Computed values

Task: estimate the DSH+SOC result for InGa2AlSb4 (Amm2).
Answer: calculated max. energy gap near EF 0.623 eV and calculated electronic gap between occupied and empty levels 0.623 eV

Q: What does PBE0 give for Ga8PAs4Sb3 (Cm, no. 8)?
A: The calculated max. energy gap near EF is 1.349 eV and the calculated electronic gap between occupied and empty levels is 1.349 eV.

Experiment gives undoped ZnS (2H, P63mc) a band gap of 3.91 eV (2 K, gap at Gamma).
Task: estimate the r2SCAN result for the point defect Se_Zn in wurtzite zinc monosulfide (substitution level 1/18).
Answer: calculated max. energy gap near EF 1.623 eV and calculated electronic gap between occupied and empty levels 1.623 eV

Task: estimate the HISS result for the point defect Te_Br (next to 3 Pb) in a sheet of CaPb2Br6 (substitution level 1/18).
Answer: calculated max. energy gap near EF 2.245 eV, calculated electronic gap between occupied and empty levels 1.398 eV, total spin moment per cell 1 Bohr magnetons and maximum local spin moment 0.599 Bohr magnetons

Task: estimate the r2SCANh result for CsKMgPb (P2_1/m, no. 11).
Answer: calculated max. energy gap near EF 0.632 eV and calculated electronic gap between occupied and empty levels 0.632 eV

Task: estimate the PBEsol result for the point defect In_Tl (next to 2 At and 4 Br) in Tl4Br3At (Cmmm, no. 65) (substitution level 1/16).
Answer: calculated max. energy gap near EF 1.331 eV and calculated electronic gap between occupied and empty levels 1.331 eV

Task: estimate the HSE06 result for the point defect Si_i^{×} in Ga3SiCN3 (Pm, no. 6) (32-atom simulation cell).
Answer: calculated max. energy gap near EF 1.431 eV and calculated electronic gap between occupied and empty levels 1.431 eV

Experiment gives undoped ZnSiAs2 (I-42d) a band gap of 1.7 eV.
Task: estimate the SCAN result for the point defect Nb_Zn in chalcopyrite zinc silicon diarsenide (I-42d, no. 122) (25% Nb doping).
Answer: calculated max. energy gap near EF 0.499 eV and calculated electronic gap between occupied and empty levels 0.000 eV

Task: estimate the HSE06 result for the point defect Zr_Al (site 2 of 2) in calcium monoaluminate (P2_1/m, no. 11) (substitution level 1/8).
Answer: calculated max. energy gap near EF 4.958 eV, calculated electronic gap between occupied and empty levels 1.166 eV and total spin moment per cell 1 Bohr magnetons

Task: estimate the B1WC result for the point defect V_Hg^{×} in NaBaHgBi (F-43m, no. 216) (32-atom simulation cell).
Answer: calculated max. energy gap near EF 1.281 eV and calculated electronic gap between occupied and empty levels 1.281 eV

Q: What does DD-PBE0 give for SiN2 (Pa-3, no. 205)?
A: The calculated max. energy gap near EF is 6.984 eV and the calculated electronic gap between occupied and empty levels is 6.984 eV.

Q: What does r2SCAN give for Ba3Ti2PbO9 (Amm2, no. 38)?
A: The calculated max. energy gap near EF is 1.110 eV and the calculated electronic gap between occupied and empty levels is 1.110 eV.